Formula  Space group  System  Functional  Result  measured
W3MoS7Te  Cm  sheet, 1 layer  PBE+D3(BJ)  me* 0.49 m0  -
wurtzite GaP(10-10)  -  d_slab = 6.7 Å  HSE06@PBE  conduction band minimum below the vacuum level 3.51 eV  GaP (F-43m): electron affinity 3.75 eV
ordered Ga0.2Al0.8P  I-4  Se_P defect (next to 4 Al), 20% Se substitution  DFT (PBE)  unit-cell parameter a 8.760 angstrom; c lattice constant 5.542 angstrom; mean dopant–neighbour distance over the 4 closest atoms 2.542 angstrom; change in average atomic volume 1.914 %  -
Au2Ag(010)  Immm  d_slab = 10.2 Å  PET-OMat-S (machine-learned potential)  E_surf 0.85 J/m2  -
Sc3AlN4  C2/m  (010) surface, 4.6 Å film  HSE03  calculated band-gap energy 1.13 eV  -
TaNbC2  P-6m2  (11-20) surface, 3.7 Å film  r2SCAN meta-GGA  DOS within ~0.2 eV of EF 0.251 states/eV per atom  -
scheelite-type LuVO4  I41/a  (001) surface, 8.2 Å film  DFT (PBE)  calculated band-gap energy 2.57 eV  LuVO4 (I41/amd): optical gap 3.76 eV (at an unstated temperature, by optical absorption, on a single crystal)
PtPd(110)  I41/amd  d_slab = 8.4 Å  rev-vdW-DF2  DOS within ~0.2 eV of EF 2.140 states/eV per atom  -
Pb3Sn3S3Te2Se  Cm  V_S⁰ defect (site 2 of 2), 36-atom supercell  DFT (PBEsol)  average outward breathing displacement of the defect's nearest neighbours -0.078 angstrom; largest displacement of a host atom 0.270 angstrom  -
ZrSiGe2O8  P2/m  -  DFT-LDA  calculated band-gap energy 1.51 eV  -
ordered Cd0.6Zn0.4S(010)  Cm  d_slab = 4.0 Å  r2SCAN+D3(BJ)  ionization potential 6.28 eV  -
PtPd2Ni3Si3  Amm2  -  DFT (PBEsol)  unit-cell parameter a 3.482 angstrom; lattice parameter b 10.49 angstrom; c lattice constant 6.092 angstrom  -